Formula  Symmetry  Method  Average volume per atom [Å³/atom]  measured
ceria (CeO2)  Fm-3m  HSE06+D3  12.8  volume = 13.20 Å³/atom (diffraction)